Relaxed structures from a DFT study of Nb on C's site in Si2CN4 (Aea2)

They can include metastable forms and reference structures, such as a clean host or a free molecule. Learned potentials proposed many of the starting structures, and made any amorphous part.

A periodic cell (C11N48NbSi24, charge -3), relaxed in DD-RSH-CAM with forces of up to 0.16 eV/Å left:
84
Lattice="10.9346 0 0 5.4673 -6.963 -7.2743 5.4673 6.963 -7.2743" pbc="T T T"
Nb 12.149 -0.009 -14.405
C 16.387 -0.042 -14.365
C 13.336 -0.017 -12.464
N 19.232 -1.265 -11.875
N 13.783 -1.125 -11.918
C 19.081 -0.079 -11.919
N 18.899 1.101 -11.908
N 13.516 1.154 -11.892
Si 13.125 -4.176 -9.707
Si 10.368 -2.877 -9.703
Si 15.818 -2.796 -9.711
Si 11.416 2.791 -9.715
Si 16.925 2.799 -9.693
Si 14.172 4.086 -9.697
Si 8.687 4.251 -9.708
Si 7.596 -4.309 -9.605
N 10.68 -1.218 -9.505
C 10.892 -0.042 -9.52
C 16.368 0 -9.496
N 11.08 1.135 -9.474
N 16.726 1.137 -9.482
N 16.039 -1.14 -9.445
N 11.621 -3.789 -8.934
N 17.074 -3.646 -8.942
N 8.889 -3.306 -8.94
N 14.334 -3.235 -8.931
N 7.466 3.248 -8.935
N 12.909 3.191 -8.928
N 15.639 3.632 -8.93
N 10.192 3.73 -8.943
Si 11.449 -4.186 -7.27
Si 5.928 -4.043 -7.258
Si 8.722 -2.848 -7.288
Si 14.144 -2.824 -7.273
Si 7.66 2.797 -7.287
Si 13.088 2.799 -7.265
Si 15.891 4.044 -7.25
Si 10.358 4.105 -7.279
N 8.502 -1.173 -7.162
C 8.311 0 -7.176
N 8.149 1.178 -7.16
N 11.103 -5.827 -7.073
N 13.608 -1.221 -7.121
C 13.517 -0.035 -7.116
N 13.403 1.15 -7.071
N 10.757 5.743 -7.074
N 5.546 5.547 -7.029
N 5.492 -5.571 -6.907
N 12.954 -3.821 -6.508
N 7.452 -3.626 -6.496
N 10.222 -3.247 -6.511
N 15.659 -2.997 -6.522
N 6.127 2.953 -6.515
N 11.591 3.175 -6.49
N 14.339 3.681 -6.494
N 8.862 3.753 -6.522
Si 7.635 -4.235 -4.876
Si 8.654 4.263 -4.859
Si 13.128 -4.199 -4.837
Si 10.361 -2.868 -4.839
Si 4.903 -2.822 -4.834
Si 5.997 2.751 -4.825
Si 11.411 2.796 -4.813
Si 14.157 4.051 -4.824
N 10.719 -1.215 -4.65
N 5.305 -1.203 -4.551
C 10.875 -0.033 -4.648
N 11.012 1.152 -4.623
C 5.462 -0.03 -4.512
N 5.647 1.147 -4.431
N 6.129 -3.775 -4.09
N 11.613 -3.797 -4.094
N 3.406 -3.248 -4.088
N 8.859 -3.215 -4.092
N 12.947 3.064 -4.052
N 7.491 3.18 -4.088
N 4.745 3.705 -4.093
N 10.193 3.783 -4.101
N 3.011 -1.051 -2.461
N 8.413 -1.213 -2.18
C 8.203 -0.04 -2.21
N 7.98 1.133 -2.218
N 2.191 1.067 -1.712
C 2.402 -0.254 -1.648

A periodic cell (C11N48NbSi24, charge -4, net moment 1 μB), relaxed in DD-RSH-CAM with forces of up to 0.16 eV/Å left:
84
Lattice="10.9346 0 0 5.4673 -6.963 -7.2743 5.4673 6.963 -7.2743" pbc="T T T"
C 16.406 -0.003 -14.311
C 13.612 -0.002 -11.951
N 13.806 -1.179 -11.897
N 19.374 -1.179 -11.94
C 19.194 -0.001 -11.948
N 13.432 1.175 -11.949
N 18.999 1.175 -11.898
Si 13.211 -4.317 -9.664
Si 7.679 -4.186 -9.674
Si 10.451 -2.857 -9.675
Si 15.847 -2.782 -9.7
Si 16.961 2.787 -9.696
Si 11.426 2.854 -9.678
Si 14.193 4.184 -9.675
Si 8.666 4.317 -9.664
N 10.805 -1.188 -9.493
N 15.96 -1.098 -9.529
C 10.94 -0.001 -9.511
C 16.403 0.003 -9.539
N 16.846 1.105 -9.516
N 11.074 1.185 -9.491
N 11.68 -3.796 -8.914
N 17.17 -3.502 -8.933
N 8.948 -3.203 -8.921
N 14.377 -3.215 -8.921
N 7.497 3.22 -8.922
N 12.929 3.196 -8.923
N 15.638 3.512 -8.933
N 10.197 3.793 -8.918
Si 5.994 -4.018 -7.296
Si 8.784 -2.81 -7.261
Si 14.194 -2.823 -7.27
Si 7.681 2.825 -7.272
Si 13.092 2.81 -7.262
Si 15.878 4.022 -7.295
N 5.577 -5.588 -7.225
Si 11.483 -4.151 -7.247
Si 10.394 4.145 -7.25
N 16.295 5.592 -7.221
N 8.47 -1.152 -7.088
N 13.726 -1.203 -7.081
C 8.304 0.025 -7.095
C 13.569 -0.024 -7.092
N 8.142 1.203 -7.082
N 13.406 1.153 -7.082
N 11.112 -5.787 -6.99
N 10.764 5.781 -6.992
N 12.994 -3.785 -6.491
N 7.509 -3.661 -6.492
N 10.276 -3.181 -6.475
N 15.707 -3.042 -6.498
N 6.169 3.052 -6.497
N 11.601 3.175 -6.476
N 14.362 3.664 -6.489
N 8.884 3.784 -6.495
Si 7.658 -4.118 -4.849
Si 13.162 -4.14 -4.819
Si 4.92 -2.786 -4.815
Si 10.415 -2.759 -4.777
Si 6.021 2.788 -4.814
Si 11.459 2.76 -4.776
Si 8.712 4.137 -4.824
Si 14.217 4.115 -4.843
N 5.317 -1.177 -4.54
N 10.752 -1.167 -4.506
C 5.472 0 -4.542
N 5.627 1.177 -4.545
N 11.124 1.171 -4.481
N 6.146 -3.758 -4.079
N 11.646 -3.794 -4.087
N 3.426 -3.178 -4.059
N 8.901 -3.239 -4.077
C 10.941 -0.002 -4.079
N 7.516 3.174 -4.06
N 12.972 3.236 -4.076
N 4.794 3.757 -4.075
N 10.226 3.793 -4.089
N 8.413 -1.194 -2.217
N 2.919 -1.058 -2.24
N 8.032 1.062 -2.236
N 2.508 1.191 -2.207
C 2.104 -0.048 -2.029
C 8.832 0.036 -2.025
Nb 10.935 -0.003 -1.133

A periodic cell (C11N48NbSi24, charge -5), relaxed in DD-RSH-CAM:
84
Lattice="10.9346 0 0 5.4673 -6.963 -7.2743 5.4673 6.963 -7.2743" pbc="T T T"
C 16.404 0 -14.298
N 19.397 -1.171 -11.959
C 13.593 -0.008 -11.96
C 19.216 0.007 -11.96
N 13.412 1.17 -11.963
N 13.783 -1.185 -11.899
N 19.026 1.184 -11.903
Si 13.204 -4.334 -9.662
Si 7.691 -4.166 -9.685
Si 10.454 -2.857 -9.678
Si 15.843 -2.775 -9.711
Si 16.967 2.776 -9.71
Si 11.421 2.857 -9.678
Si 14.183 4.165 -9.685
Si 8.671 4.334 -9.662
N 10.824 -1.188 -9.503
N 15.914 -1.082 -9.53
C 10.937 0 -9.519
C 16.405 0 -9.544
N 16.895 1.083 -9.524
N 11.05 1.188 -9.5
N 11.677 -3.79 -8.907
N 17.191 -3.449 -8.947
N 8.956 -3.173 -8.919
N 14.379 -3.233 -8.928
N 7.496 3.234 -8.927
N 12.919 3.173 -8.919
N 15.617 3.449 -8.947
N 10.197 3.79 -8.908
N 5.562 -5.576 -7.345
Si 5.996 -4.02 -7.33
Si 8.788 -2.798 -7.253
Si 14.199 -2.84 -7.277
Si 7.675 2.839 -7.277
Si 13.086 2.798 -7.254
Si 15.878 4.019 -7.33
N 16.313 5.575 -7.347
Si 11.47 -4.135 -7.234
Si 10.405 4.135 -7.234
N 13.728 -1.218 -7.093
N 8.448 -1.141 -7.083
C 8.3 0.038 -7.096
C 13.575 -0.038 -7.097
N 13.426 1.141 -7.087
N 8.146 1.218 -7.096
N 11.094 -5.78 -6.976
N 10.778 5.78 -6.977
N 12.994 -3.791 -6.493
N 7.509 -3.664 -6.503
N 10.28 -3.144 -6.465
N 15.711 -3.055 -6.502
N 6.163 3.053 -6.502
N 11.594 3.143 -6.465
N 14.366 3.663 -6.501
N 8.88 3.79 -6.493
Si 7.657 -4.114 -4.858
Si 14.217 4.114 -4.857
Si 13.158 -4.132 -4.818
Si 4.919 -2.79 -4.822
Si 6.021 2.789 -4.822
Si 8.716 4.132 -4.818
Si 10.426 -2.676 -4.737
Si 11.449 2.675 -4.737
N 5.323 -1.179 -4.562
C 5.471 -0.001 -4.555
N 5.618 1.177 -4.555
N 10.751 -1.147 -4.335
N 11.121 1.147 -4.333
N 6.142 -3.761 -4.082
N 11.641 -3.808 -4.096
N 3.426 -3.167 -4.06
N 8.893 -3.246 -4.085
N 7.514 3.166 -4.06
N 12.98 3.247 -4.084
N 4.799 3.761 -4.082
N 10.233 3.807 -4.097
C 10.938 -0.001 -3.699
N 8.346 -1.223 -2.206
N 2.948 -1.042 -2.236
N 7.995 1.043 -2.238
N 2.595 1.223 -2.208
C 2.146 -0.006 -2.063
C 8.796 0.006 -2.062
Nb 10.938 0.001 -1.285

A periodic cell (C11N48NbSi24, charge +2, net moment 1 μB), relaxed in HSE06 with forces of up to 0.12 eV/Å left:
84
Lattice="10.9346 0 0 5.4673 -6.963 -7.2743 5.4673 6.963 -7.2743" pbc="T T T"
C 16.287 0.089 -14.301
N 13.522 -1.066 -12.267
N 19.378 -1.112 -11.986
C 13.59 0.118 -11.877
C 19.183 0.071 -11.948
N 19 1.255 -11.868
N 13.598 1.276 -11.656
Si 7.652 -4.097 -9.77
Si 13.12 -4.141 -9.682
Si 10.381 -2.807 -9.711
Si 15.862 -2.848 -9.677
Si 11.39 2.837 -9.668
Si 16.895 2.754 -9.733
Si 8.641 4.157 -9.672
Si 14.165 4.169 -9.641
N 10.701 -1.163 -9.479
C 16.472 -0.077 -9.465
C 10.837 0.03 -9.46
N 16.619 1.107 -9.525
N 16.33 -1.265 -9.361
N 10.974 1.222 -9.403
N 17.075 -3.905 -8.957
N 10.177 3.872 -8.952
N 11.608 -3.749 -8.942
N 8.873 -3.225 -8.938
N 14.346 -3.175 -8.945
N 7.455 3.146 -8.939
N 12.909 3.198 -8.94
N 15.648 3.635 -8.94
Si 6.074 -4.268 -7.263
Si 11.465 -4.073 -7.261
Si 8.73 -2.816 -7.268
Si 14.23 -2.829 -7.267
Si 7.637 2.712 -7.279
Si 13.043 2.799 -7.272
Si 15.839 3.875 -7.268
Si 10.307 4.238 -7.281
N 6.429 -6.018 -7.092
Nb 7.246 6.226 -7.057
N 11.138 -5.727 -6.999
N 8.313 -1.202 -7.04
N 14.002 -1.166 -7.001
C 8.281 -0.009 -7.044
C 13.674 -0.008 -7.027
N 8.272 1.193 -6.997
N 13.35 1.152 -7.009
N 5.708 5.402 -7.019
N 10.409 5.912 -7.003
N 8.714 3.912 -6.573
N 7.535 -3.783 -6.467
N 12.963 -3.714 -6.512
N 15.705 -3.4 -6.51
N 10.235 -3.132 -6.505
N 6.093 2.878 -6.513
N 11.532 3.285 -6.536
N 14.309 3.729 -6.529
Si 4.912 -2.859 -4.862
Si 11.386 2.92 -4.862
Si 8.631 4.192 -4.854
Si 14.181 4.198 -4.879
Si 13.107 -4.094 -4.844
Si 7.667 -4.032 -4.77
Si 10.394 -2.723 -4.832
Si 5.951 2.724 -4.797
N 5.335 -1.234 -4.726
N 10.801 -1.096 -4.608
C 5.498 -0.057 -4.586
C 10.911 0.099 -4.62
N 11.033 1.294 -4.575
N 5.661 1.117 -4.385
N 6.12 -3.795 -4.071
N 11.587 -3.742 -4.101
N 3.369 -3.082 -4.08
N 8.866 -3.052 -4.068
N 7.457 3.228 -4.083
N 12.897 3.319 -4.12
N 4.732 3.747 -4.108
N 10.159 3.904 -4.116
N 2.668 1.175 -2.523
C 2.674 0.028 -2.268
N 8.036 1.197 -2.172
C 8.229 0.015 -2.117
N 8.43 -1.166 -2.007
N 2.624 -1.154 -1.837

A periodic cell (C11N48NbSi24, net moment 1 μB), relaxed in HSE06:
84
Lattice="10.9346 0 0 5.4673 -6.963 -7.2743 5.4673 6.963 -7.2743" pbc="T T T"
C 16.436 -0.022 -14.304
N 13.156 0.995 -12.473
C 13.578 -0.099 -12.061
N 18.977 1.154 -11.859
N 13.927 -1.193 -11.785
N 19.233 -1.234 -11.755
C 19.115 -0.038 -11.84
Si 13.172 -4.183 -9.68
Si 10.424 -2.872 -9.696
Si 15.841 -2.733 -9.724
Si 11.451 2.789 -9.688
Si 16.95 2.872 -9.676
Si 14.185 4.083 -9.711
Si 8.746 4.229 -9.694
Si 7.622 -4.192 -9.633
N 16.01 -1.062 -9.579
C 10.937 -0.046 -9.465
C 16.358 0.081 -9.499
N 11.142 1.138 -9.461
N 10.743 -1.229 -9.426
N 16.685 1.227 -9.385
N 17.124 -3.527 -8.952
N 11.653 -3.82 -8.939
N 8.932 -3.3 -8.942
N 14.36 -3.172 -8.939
N 12.963 3.159 -8.929
N 7.506 3.301 -8.925
N 10.243 3.765 -8.93
N 15.693 3.787 -8.939
Si 11.486 -4.166 -7.263
Si 5.894 -3.9 -7.299
Si 8.751 -2.805 -7.303
Si 14.141 -2.745 -7.272
Si 7.678 2.834 -7.279
Si 10.429 4.123 -7.256
Si 15.943 4.19 -7.254
N 8.44 -1.153 -7.171
C 8.3 0.036 -7.152
Si 13.179 2.847 -7.249
Nb 6.648 -6.685 -7.133
N 16.257 -5.469 -7.123
N 13.559 -1.16 -7.123
C 13.59 0.038 -7.065
N 8.182 1.229 -7.099
N 11.108 -5.795 -6.993
N 13.607 1.235 -6.966
N 5.709 5.702 -7.02
N 10.805 5.753 -7.004
N 12.995 -3.794 -6.509
N 7.458 -3.649 -6.538
N 10.239 -3.219 -6.522
N 15.685 -2.877 -6.51
N 6.149 3.063 -6.524
N 11.644 3.154 -6.496
N 8.889 3.819 -6.511
N 14.381 3.853 -6.512
Si 7.595 -4.181 -4.925
Si 13.162 -4.167 -4.834
Si 10.377 -2.897 -4.842
Si 4.929 -2.764 -4.808
Si 11.493 2.741 -4.828
Si 6.008 2.781 -4.843
Si 8.766 4.075 -4.831
Si 14.204 4.122 -4.815
N 10.579 -1.235 -4.564
C 10.848 -0.065 -4.605
N 11.095 1.11 -4.6
C 5.51 -0.014 -4.463
N 5.648 1.174 -4.484
N 5.39 -1.204 -4.374
N 6.128 -3.831 -4.106
N 11.643 -3.787 -4.091
N 8.892 -3.418 -4.086
N 3.425 -3.18 -4.081
N 13.023 3.052 -4.071
N 7.526 3.166 -4.087
N 10.273 3.741 -4.097
N 4.803 3.77 -4.1
N 3.052 -1.04 -2.367
N 8.31 -1.238 -2.346
C 8.205 -0.045 -2.277
N 8.086 1.148 -2.188
C 2.473 -0.124 -1.76
N 2.125 1.122 -1.691

A periodic cell (C11N48NbSi24, charge +2, net moment 1 μB), relaxed in DD-RSH-CAM with forces of up to 0.15 eV/Å left:
84
Lattice="10.9346 0 0 5.4673 -6.963 -7.2743 5.4673 6.963 -7.2743" pbc="T T T"
C 16.3 0.079 -14.32
N 13.529 -1.067 -12.289
N 19.388 -1.115 -11.999
C 19.171 0.057 -11.961
C 13.58 0.115 -11.905
N 18.963 1.23 -11.889
N 13.564 1.265 -11.7
Si 7.656 -4.085 -9.749
Si 13.12 -4.144 -9.674
Si 10.391 -2.808 -9.704
Si 15.856 -2.837 -9.676
Si 11.402 2.836 -9.662
Si 16.895 2.759 -9.721
Si 8.65 4.146 -9.654
N 16.622 1.112 -9.55
Si 14.171 4.17 -9.631
N 10.691 -1.156 -9.503
C 16.444 -0.061 -9.493
C 10.854 0.027 -9.488
N 16.268 -1.238 -9.402
N 11.018 1.209 -9.443
N 17.086 -3.85 -8.938
N 11.622 -3.734 -8.925
N 8.891 -3.232 -8.926
N 14.36 -3.203 -8.93
N 7.448 3.16 -8.92
N 12.907 3.22 -8.921
N 15.645 3.626 -8.921
N 10.175 3.839 -8.932
Si 6.075 -4.223 -7.251
Si 11.472 -4.086 -7.254
Si 8.748 -2.819 -7.26
Si 14.223 -2.824 -7.261
Si 7.638 2.709 -7.266
Si 13.05 2.798 -7.262
Si 15.847 3.872 -7.255
Si 10.314 4.231 -7.27
N 6.391 -5.981 -7.088
N 8.366 -1.197 -7.062
C 8.294 -0.014 -7.064
C 13.658 -0.01 -7.051
N 5.706 5.41 -7.051
Nb 7.212 6.253 -7.063
N 11.168 -5.75 -7.023
N 13.984 -1.16 -7.031
N 13.333 1.143 -7.034
N 8.243 1.179 -7.02
N 10.408 5.911 -7.027
N 8.728 3.892 -6.558
N 7.535 -3.755 -6.455
N 12.962 -3.707 -6.498
N 15.7 -3.373 -6.493
N 10.238 -3.165 -6.484
N 6.104 2.894 -6.494
N 11.55 3.297 -6.52
N 14.325 3.708 -6.512
Si 11.392 2.909 -4.855
Si 14.182 4.189 -4.867
Si 13.114 -4.104 -4.838
Si 7.674 -4.024 -4.766
Si 4.914 -2.85 -4.841
Si 10.404 -2.736 -4.821
Si 5.952 2.724 -4.784
Si 8.631 4.184 -4.85
N 5.28 -1.215 -4.7
N 10.769 -1.096 -4.63
C 5.474 -0.048 -4.575
C 10.911 0.089 -4.64
N 11.063 1.274 -4.6
N 5.662 1.117 -4.392
N 6.139 -3.768 -4.057
N 11.611 -3.724 -4.078
N 3.382 -3.118 -4.055
N 7.453 3.236 -4.069
N 12.896 3.317 -4.1
N 4.734 3.746 -4.097
N 10.15 3.872 -4.104
N 8.889 -3.085 -4.047
N 2.628 1.173 -2.485
C 2.662 0.03 -2.254
N 8.015 1.187 -2.194
C 8.23 0.016 -2.146
N 8.453 -1.155 -2.049
N 2.63 -1.151 -1.835

A periodic cell (C11N48NbSi24, net moment 1 μB), relaxed in DD-RSH-CAM:
84
Lattice="10.9346 0 0 5.4673 -6.963 -7.2743 5.4673 6.963 -7.2743" pbc="T T T"
C 16.424 -0.019 -14.329
N 13.17 1.007 -12.478
C 13.588 -0.09 -12.089
C 19.119 -0.034 -11.871
N 18.948 1.147 -11.881
N 13.929 -1.186 -11.847
N 19.271 -1.219 -11.803
Si 13.165 -4.177 -9.669
Si 10.42 -2.862 -9.689
Si 15.84 -2.746 -9.711
Si 11.453 2.795 -9.681
Si 16.945 2.854 -9.671
Si 14.191 4.094 -9.697
Si 8.734 4.208 -9.679
Si 7.624 -4.186 -9.619
N 16.014 -1.076 -9.581
N 10.733 -1.211 -9.462
C 10.944 -0.038 -9.491
C 16.354 0.063 -9.519
N 11.168 1.136 -9.487
N 16.674 1.206 -9.43
N 11.656 -3.791 -8.922
N 17.125 -3.531 -8.936
N 8.934 -3.294 -8.927
N 14.365 -3.188 -8.922
N 12.952 3.193 -8.917
N 7.497 3.278 -8.912
N 10.231 3.745 -8.917
N 15.688 3.755 -8.924
Si 11.485 -4.165 -7.255
Si 5.908 -3.895 -7.284
Si 8.758 -2.803 -7.289
Si 14.144 -2.75 -7.261
Si 7.675 2.819 -7.267
Si 10.422 4.127 -7.251
N 8.482 -1.149 -7.16
Si 13.17 2.853 -7.244
Si 15.945 4.173 -7.247
Nb 6.639 -6.709 -7.144
N 5.367 -5.465 -7.112
N 13.614 -1.152 -7.128
C 8.299 0.027 -7.146
C 13.586 0.038 -7.084
N 8.137 1.205 -7.101
N 11.135 -5.804 -7.027
N 13.543 1.226 -7.005
N 5.689 5.694 -7.039
N 10.753 5.77 -7.032
N 12.983 -3.773 -6.492
N 7.459 -3.623 -6.52
N 10.234 -3.24 -6.505
N 15.675 -2.911 -6.491
N 6.161 3.077 -6.502
N 11.651 3.19 -6.479
N 8.898 3.783 -6.499
N 14.392 3.817 -6.496
Si 7.602 -4.163 -4.914
Si 13.154 -4.168 -4.825
Si 10.383 -2.885 -4.834
Si 4.92 -2.766 -4.797
Si 6.009 2.782 -4.829
Si 11.49 2.753 -4.82
Si 8.761 4.073 -4.828
Si 14.206 4.12 -4.81
N 10.606 -1.221 -4.596
C 10.867 -0.057 -4.63
N 11.114 1.112 -4.626
C 5.499 -0.01 -4.484
N 5.676 1.165 -4.504
N 5.339 -1.187 -4.404
N 6.14 -3.803 -4.092
N 11.645 -3.772 -4.075
N 8.896 -3.394 -4.074
N 3.427 -3.202 -4.061
N 13.008 3.082 -4.052
N 7.516 3.189 -4.067
N 4.79 3.747 -4.081
N 10.256 3.728 -4.08
N 8.366 -1.218 -2.32
N 3.032 -1.066 -2.343
C 8.213 -0.036 -2.273
N 8.049 1.145 -2.209
C 2.475 -0.13 -1.764
N 2.14 1.114 -1.694

A periodic cell (C11N48NbSi24, charge +2, atomic moments summing to 0.7 μB), relaxed in r2SCAN with forces of up to 0.13 eV/Å left:
84
Lattice="10.9346 0 0 5.4673 -6.963 -7.2743 5.4673 6.963 -7.2743" pbc="T T T"
C 16.584 -0.124 -14.308
N 19.291 1.075 -12.226
C 13.611 -0.08 -11.959
N 13.393 1.106 -12.006
N 13.812 -1.267 -11.868
C 19.209 -0.116 -11.854
N 19.18 -1.285 -11.628
Si 14.221 4.119 -9.78
Si 13.231 -4.151 -9.679
Si 10.484 -2.837 -9.66
Si 15.907 -2.748 -9.742
Si 11.493 2.817 -9.714
Si 16.93 2.848 -9.67
Si 8.745 4.137 -9.677
Si 7.698 -4.172 -9.634
N 16.206 -1.101 -9.57
C 11.053 -0.032 -9.45
C 16.315 0.091 -9.466
N 11.193 1.167 -9.488
N 10.919 -1.231 -9.364
N 16.41 1.288 -9.315
N 11.689 -3.896 -8.957
N 7.523 3.152 -8.951
N 15.735 3.936 -8.963
N 17.149 -3.626 -8.941
N 8.959 -3.198 -8.942
N 14.404 -3.117 -8.947
N 12.997 3.253 -8.941
N 10.26 3.748 -8.942
Si 11.591 -4.277 -7.286
Si 6.019 -3.86 -7.267
Si 8.841 -2.813 -7.27
Si 14.223 -2.695 -7.279
Si 7.627 2.809 -7.271
Si 13.143 2.834 -7.275
Si 10.397 4.057 -7.26
Si 15.792 4.301 -7.265
C 13.578 0.022 -7.053
N 13.579 1.222 -7.064
N 15.41 6.032 -7.096
Nb 14.573 -6.224 -7.046
N 11.647 -5.978 -7.033
N 16.122 -5.36 -7.006
N 8.61 -1.153 -6.983
N 13.55 -1.188 -6.988
C 8.216 -0.005 -7.011
N 7.82 1.141 -6.991
N 10.694 5.723 -6.977
N 13.168 -3.908 -6.566
N 7.553 -3.715 -6.531
N 10.337 -3.363 -6.537
N 15.777 -2.832 -6.513
N 11.636 3.13 -6.504
N 6.163 3.417 -6.518
N 8.902 3.685 -6.516
N 14.333 3.796 -6.461
Si 7.68 -4.197 -4.885
Si 10.489 -2.956 -4.871
Si 6.008 2.874 -4.871
Si 8.759 4.079 -4.852
Si 13.248 -4.192 -4.845
Si 4.983 -2.7 -4.788
N 5.534 1.257 -4.774
Si 11.478 2.708 -4.832
Si 14.196 4.041 -4.76
N 10.868 -1.33 -4.615
C 10.974 -0.126 -4.647
C 5.41 0.076 -4.581
N 11.069 1.079 -4.619
N 5.274 -1.102 -4.332
N 11.712 -3.932 -4.111
N 6.198 -3.737 -4.111
N 8.976 -3.334 -4.123
N 3.475 -3.209 -4.081
N 13.007 3.034 -4.065
N 7.556 3.072 -4.089
N 10.278 3.725 -4.104
N 4.817 3.822 -4.068
N 8.27 -1.16 -2.576
C 8.285 -0.007 -2.294
N 2.883 -1.207 -2.148
C 2.688 -0.018 -2.089
N 2.483 1.168 -1.962
N 8.342 1.175 -1.864

A periodic cell (C11N48NbSi24, atomic moments summing to 0.6 μB), relaxed in r2SCAN:
84
Lattice="10.9346 0 0 5.4673 -6.963 -7.2743 5.4673 6.963 -7.2743" pbc="T T T"
C 16.432 -0.021 -14.3
N 13.158 1.003 -12.459
C 13.578 -0.097 -12.049
N 13.928 -1.199 -11.767
C 19.113 -0.04 -11.832
N 18.98 1.159 -11.847
N 19.223 -1.243 -11.739
Si 13.172 -4.182 -9.685
Si 10.423 -2.876 -9.702
Si 15.841 -2.732 -9.729
Si 11.451 2.789 -9.691
Si 16.954 2.876 -9.681
Si 14.186 4.082 -9.716
Si 8.748 4.23 -9.7
Si 7.622 -4.19 -9.64
N 16.013 -1.065 -9.569
C 10.932 -0.047 -9.46
C 16.363 0.083 -9.492
N 11.134 1.144 -9.452
N 10.743 -1.237 -9.415
N 16.692 1.236 -9.372
N 17.121 -3.53 -8.957
N 11.652 -3.823 -8.945
N 8.931 -3.299 -8.948
N 14.358 -3.166 -8.945
N 12.967 3.152 -8.935
N 7.51 3.302 -8.929
N 10.246 3.768 -8.936
N 15.697 3.794 -8.946
Si 11.488 -4.166 -7.268
Si 5.893 -3.902 -7.304
Si 8.752 -2.808 -7.307
Si 14.141 -2.745 -7.277
Si 7.677 2.835 -7.283
Si 13.174 2.847 -7.253
Si 10.425 4.124 -7.26
Si 15.939 4.184 -7.257
N 8.436 -1.159 -7.17
C 8.306 0.038 -7.154
Nb 6.661 -6.687 -7.123
N 16.245 -5.469 -7.121
N 13.545 -1.167 -7.118
C 13.586 0.038 -7.062
N 8.199 1.238 -7.095
N 11.098 -5.786 -6.984
N 13.611 1.24 -6.954
N 5.716 5.689 -7.008
N 10.806 5.748 -6.996
N 13 -3.801 -6.515
N 7.458 -3.654 -6.543
N 10.245 -3.211 -6.53
N 15.688 -2.87 -6.517
N 6.142 3.05 -6.532
N 11.637 3.149 -6.503
N 8.884 3.826 -6.517
N 14.374 3.858 -6.518
Si 7.594 -4.177 -4.926
Si 13.161 -4.168 -4.839
Si 10.377 -2.897 -4.848
Si 4.928 -2.765 -4.812
Si 11.493 2.743 -4.832
Si 6.011 2.78 -4.848
Si 8.767 4.08 -4.836
Si 14.206 4.12 -4.819
N 10.575 -1.241 -4.553
C 10.844 -0.064 -4.598
N 11.089 1.118 -4.589
C 5.514 -0.017 -4.458
N 5.646 1.179 -4.472
N 5.401 -1.213 -4.362
N 6.124 -3.835 -4.111
N 11.641 -3.789 -4.097
N 8.892 -3.416 -4.092
N 3.422 -3.176 -4.088
N 13.026 3.048 -4.079
N 7.53 3.162 -4.094
N 10.276 3.746 -4.103
N 4.808 3.773 -4.107
N 3.057 -1.041 -2.375
N 8.299 -1.246 -2.347
C 8.204 -0.045 -2.277
N 8.094 1.155 -2.18
C 2.471 -0.125 -1.757
N 2.131 1.13 -1.698
